DFT results

According to GGA-PBEsol, trigonal Nb2CN (space group P3m1) has a formation energy of -0.39 eV per atom.

According to LDA, Cs2SnP2 (space group Ibam) has a formation energy of -0.43 eV per atom.

At the r2SCAN+D3(BJ) level, monoclinic HgIn2Te3Se (space group Cm) shows a formation energy of -0.42 eV per atom.

According to SCAN, trigonal CsAgSnCl6 (space group P312) (remark: doubtful: it includes the strain energy of another functional's geometry) has a formation energy of -1.32 eV per atom.

According to MACE-MPA-0+D3(BJ) (machine-learned potential), As4Se4I3Br (space group Cm) has a formation energy of -0.38 eV per atom.

According to HSE, tetragonal MoIr2Al (space group P4/mmm) (remark: doubtful: it includes the strain energy of another functional's geometry) has a formation energy of -0.76 eV per atom.

According to GGA-PBEsol, tetragonal Ag2CuSbSe4 (space group I-42m) has a formation energy of -0.08 eV per atom.

According to r²SCAN, pyrite-type Ir3Te8 (space group R-3) (remark: doubtful: two programs disagree under PBEsol) has a formation energy of -0.30 eV per atom.

At the PET-OMat-S (machine-learned potential) level, NbV2Si (space group Ama2) shows a formation energy of -0.36 eV per atom.

At the PET-OMat-S (machine-learned potential) level, Pb3MgSe2Te2 (space group R3m) shows a formation energy of -0.60 eV per atom.

At the r2SCAN+rVV10 level, monoclinic BaSr5Se3Te3 (space group Cm) shows a formation energy of -2.20 eV per atom.

At the optB86b-vdW level, Sr2Ir2InSi (space group P4mm) shows a formation energy of -0.53 eV per atom.

According to GGA-PBEsol, Ni6Ge2Si (space group P-62m) has a formation energy of -0.45 eV per atom.

According to LDA, orthorhombic CaCu2O3 (space group Cmmm) (remark: doubtful: it includes the strain energy of another functional's geometry) has a formation energy of -1.59 eV per atom.

According to PET-MAD-S 1.6 (machine-learned potential), orthorhombic PbSi2CGe2 (space group Imm2) has a formation energy of 0.42 eV per atom.

According to PET-OMAD-S (machine-learned potential), tetragonal ZrAg2Ga (space group I4/mmm) has a formation energy of -0.18 eV per atom.

According to TM, ScZrTi2P2 (space group I4mm) has a formation energy of -1.23 eV per atom.

According to LDA, orthorhombic Cu2SiS3 (space group Imm2) has a formation energy of -0.57 eV per atom.

At the PET-MAD-S 1.6 (machine-learned potential) level, trigonal In2Al2PAs3 (space group P3m1) shows a formation energy of -0.48 eV per atom.

According to SevenNet-0 (machine-learned potential), monoclinic AuZrAsO5 (space group C2/c) has a formation energy of -1.71 eV per atom.

According to r²SCAN, trigonal ZrTi2Pd3Si3 (space group P3m1) has a formation energy of -0.74 eV per atom.

At the r²SCAN level, cubic V6PtIn (space group Pm-3) shows a formation energy of -0.19 eV per atom.

At the GGA-PBEsol level, tetragonal NaTiSe2 (space group I-4m2) shows a formation energy of -0.95 eV per atom.

At the PET-OMAD-S (machine-learned potential) level, tetragonal TiMo3 (space group P4/mmm) shows a formation energy of -0.11 eV per atom.

At the GGA-PBEsol level, Zn2Y (space group P6/mmm) shows a formation energy of -0.40 eV per atom. In experiments on Zn2Y (Imma), the formation enthalpy is -143.8 kJ/mol (powder, 298 K, zinc vapour pressure by dew point).

According to PET-OMAD-S (machine-learned potential), rhombohedral ZnInAsSe (space group R3m) has a formation energy of -0.39 eV per atom.

According to r2SCAN+D3(BJ)-ATM, tetragonal Na2AlGaSe4 (space group I-42m) has a formation energy of -1.11 eV per atom.

At the GGA-PBEsol level, hexagonal Mo4SnGeC2 (space group P-6m2) shows a formation energy of -0.12 eV per atom.

At the GGA-PBEsol level, orthorhombic ScAlN2 (space group Pmmm) shows a formation energy of -1.66 eV per atom.

At the r²SCAN level, monoclinic In3GaN3Sb (space group Pm) shows a formation energy of 0.12 eV per atom.

At the optB88-vdW level, RuCo4Al5 (space group P4/mmm) (remark: doubtful: it includes the strain energy of another functional's geometry) shows a formation energy of -0.59 eV per atom.

According to r²SCAN, tetragonal CaAu2O4 (space group I41/a) has a formation energy of -1.24 eV per atom.